Calculations on tetragonal HfGeS in I4/mmm, No. 139 with r²SCAN yield a cell volume per atom of 17.4 Å³/atom. Experimentally, HfGeS (P4/nmm) has a volume of 17.25 Å³/atom (diffraction).

With constrained RPA (on r2SCAN's bands without spin), we obtain for YFe(BO3)2 in R32 (bands: r2scan) a constrained-RPA on-site interaction U for the frontier d manifold of 4.2 eV, a Hund's exchange JH of the frontier d bands from constrained RPA of 0.49 eV, a cRPA U/W ratio of the frontier d bands of 1.44 and a ratio of the intersite electron-transfer energy cost to the hopping-induced orbital broadening of 4.37.

With r2SCAN+rVV10, we obtain for LiRhF4 in P21/c a total magnetic moment per atom of 0.00 μB per atom.

With r²SCAN, we obtain for rhombohedral LuAgMgTe₃ in R3m, No. 160 a formation energy per atom of -1.00 eV per atom.

With GGA-PBE, we obtain for tetragonal BaNi₂S₂ in I4/mmm, No. 139 a formation energy per atom of -0.89 eV per atom.

Calculations on hexagonal HfTiAl in P6₃/mmc, No. 194 with r²SCAN yield a ρ_calc of 7.65 g cm⁻³, a formation energy ΔEcp relative to the most competing phases of 77 meV/atom, a cohesive energy of 5.17 eV per atom and a N(EF) of 1.04 per eV per atom.

Calculations on AlVO3 in R3c with GGA-PBE yield a ρ_calc of 4.40 g cm⁻³, a formation energy ΔEcp relative to the most competing phases of 95 meV/atom, a cohesive energy of 6.17 eV per atom and a N(EF) of 0.51 per eV per atom.

With r²SCAN, we obtain for hexagonal BeReN₂ in P6₃mc, No. 186 a ρ_calc of 10.63 g cm⁻³, a cohesive energy of 5.60 eV per atom and a N(EF) of 0.58 per eV per atom.

With r2SCAN+rVV10, we obtain for Na2CdSe2 in I-42d a cell volume per atom of 25.5 Å³/atom.

With r2SCAN+U, we obtain for Sr2CrTcO6 in C2/m a total magnetic moment per atom of 0.10 μB per atom.

Calculations on K2MgFeF6 in Immm with r2SCAN+U yield a cell volume per atom of 13.3 Å³/atom.

With r2SCAN+U, we obtain for monoclinic MnOsO₄ in P2/c, No. 13 a cell volume per atom of 11.0 Å³/atom.

With r²SCAN, we obtain for tetragonal Rb₃NiF₇ in P4/mbm, No. 127 a ρ_calc of 4.06 g cm⁻³, a formation energy ΔEcp relative to the most competing phases of 4 meV/atom and a cohesive energy of 3.75 eV per atom.

Calculations on orthorhombic Sc₄TiNi₂Si in Ima2, No. 46 with GGA-PBE yield a formation energy per atom of -0.46 eV per atom.

With r²SCAN, we obtain for tetragonal LiMg₆NiO₈ in P4/mmm, No. 123 a cell volume per atom of 9.1 Å³/atom.

Calculations on orthorhombic ZnSnAsP in I2₁2₁2₁, No. 24 with r2SCANh yield a calculated minimum direct energy gap of 1.27 eV, a ρ_calc of 5.06 g cm⁻³ and a formation energy ΔEcp relative to the most competing phases of 5 meV/atom.